Simulation summary

Task: estimate the GGA-PBEsol result for AuAg7InSn (Pm) (-0.8% uniaxial deformation along [001]).
Answer: density of states within about 0.2 eV of the Fermi energy 0.306 states/eV per atom, total energy per atom referenced to zero strain 0.305 meV/atom and uniaxial stress (tension positive) -0.640 GPa

In experiments on unstrained KAuS (Cmcm), the volume is 26.89 Å³/atom (diffraction).
Task: estimate the AM05 result for KAuS (Cmcm) (-0.8% uniaxial deformation along [001]).
Answer: atomic volume 28.5 A^3/atom